DFT results

At the r2SCAN level, Sc<sub>4</sub>CoCu<sub>3</sub> (space group Pmm2, #25) shows an enthalpy of formation of -0.2 eV per atom.

According to SevenNet-l3i5+D3(BJ) (machine-learned potential), C2N2Se3 (space group Pnma) (on the lattice of C2N2S3) (remark: doubtful: it relaxed to a cell whose proportions differ from the given one's by over 8%) has a polycrystalline shear modulus in the Voigt-Reuss-Hill approximation of 6.63 GPa, a Young's modulus E in the Hill approximation of 18.31 GPa and a Poisson's ratio (Voigt–Reuss–Hill average) of 0.381.

At the LDA level, wurtzite copper(I) hydride (-2.4% biaxial strain parallel to (0001)) shows a strain energy per atom of 4.551 meV per atom and a direction-averaged in-plane stress σ<sub>ip</sub> (positive for tension) of -4.114 GPa.

According to HSEsol, D019 Ni<sub>3</sub>In (-2.4% uniaxial strain parallel to [0001]) has an electronic DOS in a window of about ±0.2 eV centered on the Fermi energy of 0.374 states/eV per atom, a near-E<sub>F</sub> spin polarization of -29.22 % and a largest single-site spin moment (m<sub>max</sub>) of 0.626 μ_B.

According to r2SCAN, HfZn3AlGa2 (space group C2/c) has an enthalpy of formation of -0.2 eV per atom.

According to r2SCAN, Y5ScNi2Zn4 (space group C2/m) (+3% biaxial strain in the (001) plane) has a d<sub>max</sub> from Sc to its first coordination shell of 3.570 Å and a perpendicular strain ε<sub>⊥</sub> along the (001) normal of -2.061 %.

According to PBEsol, PbB<sub>2</sub>ZrO<sub>6</sub> (space group R-3, #148) (at 12 GPa) has an atomic volume of 11 Å3/atom.

According to HSE06, TiNiAgAl (space group F-43m, #216) has an atomic volume of 14 Å3/atom.

According to SevenNet-0 (machine-learned potential), PbSnZnSe<sub>3</sub> (space group Imm2, #44) has an enthalpy of formation of -0.5 eV per atom.

According to PBEsol+D3, MgAl<sub>2</sub>P<sub>2</sub> (space group P6<sub>3</sub>/mmc, #194) has a calculated band gap of 0.0 eV.

At the HSEsol level, Ti<sub>2</sub>Fe<sub>2</sub>Co<sub>2</sub>AlGa (space group P-4m2, #115) shows a calculated band gap of 1.1 eV.

As measured, TiSe2 (P-3m1) at ambient pressure has a volume of 21.80 Å³/atom (diffraction). According to r2SCAN+D3(BJ), 1T-titanium diselenide (at 0.5 GPa) has an atomic volume of 21 Å3/atom.

According to PET-OMat-S (machine-learned potential), MgAgZn2Te4 (space group Ama2) has a polycrystalline shear modulus in the Voigt-Reuss-Hill approximation of 9.38 GPa, a Young's modulus E in the Hill approximation of 26.07 GPa, a Poisson's ratio (Voigt–Reuss–Hill average) of 0.389, a longitudinal sound speed in the polycrystalline material of 3.177 km/s, an isotropic aggregate V<sub>S</sub> of 1.354 km/s and a θ<sub>D</sub> from the mean sound velocity of 144.5 K.

At the r2SCAN+SOC level, Pb<sub>2</sub>SiC (space group R3m, #160) shows a calculated band gap of 0.0 eV.

At the OFR2 level, CaYFe<sub>2</sub>O<sub>5</sub> (space group P4/mmm, #123) (in the unit cell of BaYFe<sub>2</sub>O<sub>5</sub>) shows an electronic DOS in a window of about ±0.2 eV centered on the Fermi energy of 0.396 states/eV per atom, a near-E<sub>F</sub> spin polarization of -70.77 % and a largest single-site spin moment (m<sub>max</sub>) of 3.602 μ_B.

At the r2SCAN+D3(BJ) level, AlPSe (space group P2<sub>1</sub>/m, #11) shows a hole conductivity effective mass (directional harmonic mean) of 0.885 mₑ, a polycrystalline shear modulus in the Voigt-Reuss-Hill approximation of 12.36 GPa, a Young's modulus E in the Hill approximation of 31.38 GPa and a Poisson's ratio (Voigt–Reuss–Hill average) of 0.270.

According to HSE06+D3, GaSCl (space group R3m, #160) has a calculated band gap of 3.9 eV.

As measured, NbS2 (phase not stated) has a formation enthalpy of -356 kJ/mol (298.15 K). At the LDA level, niobium disulphide (NbS<sub>2</sub>) (space group P-6m2, #187) (remark: doubtful: it includes the strain energy of another functional's geometry) shows an enthalpy of formation of -1.4 eV per atom.

When TiO2 (I41/amd) is measured, the electron mass is 1 m_e (anatase, single crystal). According to rev-vdW-DF2, anatase (titania) has a m<sub>e</sub>* of 0.58 mₑ.

According to MACE-MPA-0 (machine-learned potential), Rb<sub>2</sub>LiCrI<sub>6</sub> (space group P-3m1, #164) (-0.75% biaxial strain parallel to (0001)) has an atomic volume of 40 Å3/atom.

According to GW (G₀W₀@r2SCAN), tetrafluorosilane (SiF<sub>4</sub>) (space group C2/c, #15) has a calculated band gap of 13.2 eV.

According to HSE06, In<sub>2</sub>Al<sub>2</sub>As<sub>3</sub>Sb (space group Fmm2, #42) (in the unit cell of In<sub>2</sub>Ga<sub>2</sub>As<sub>3</sub>Sb) has a calculated band gap of 1.2 eV.

According to PBEsol, Cu<sub>3</sub>BrI<sub>2</sub> (space group Imm2, #44) has an atomic volume of 25 Å3/atom.

According to MACE-MPA-0 (machine-learned potential), Hf<sub>2</sub>ZrTiN<sub>4</sub> (space group C2/m, #12) (-2% uniaxial strain parallel to [100]) has an atomic volume of 11 Å3/atom.

At the PBEsol level, Pb2SnZnS4 (space group Pm) (at 4 GPa) shows an atomic volume of 24 Å3/atom.

According to HSE06, elpasolite cesium sodium scandium chloride (-1% biaxial strain parallel to (001)) (remark: doubtful) has a hole conductivity effective mass (directional harmonic mean) of 1.723 mₑ.

According to LDA, SiCP<sub>2</sub> (space group P2<sub>1</sub>, #4) (remark: doubtful: it includes the strain energy of another functional's geometry) has an energy relative to the Pmn21 ordering of 24.48 meV per atom.

At the AM05 level, MgAg<sub>2</sub>GeTe<sub>4</sub> (space group P1, #1) (remark: doubtful: it includes the strain energy of another functional's geometry) shows an energy relative to the I-42m ordering of 0.812 meV per atom.

At the rVV10 level, HfTiSn<sub>2</sub>Se<sub>2</sub>Te<sub>6</sub> (space group P1, #1) (remark: doubtful: it relaxed to a cell whose proportions differ from the given one's by over 8%) shows an electronic DOS in a window of about ±0.4 eV centered on the Fermi energy of 0.552 states/eV per atom.

According to TM, HfNiCuAl (space group P-3m1, #164) has a calculated band gap of 0.0 eV.

At the PBEsol level, TiGeSi<sub>2</sub>O<sub>8</sub> (space group P3, #143) shows an enthalpy of formation of -2.6 eV per atom.

According to r2SCAN, Si<sub>5</sub>C<sub>2</sub>Ge<sub>3</sub> (space group R3m, #160) has an atomic volume of 17 Å3/atom.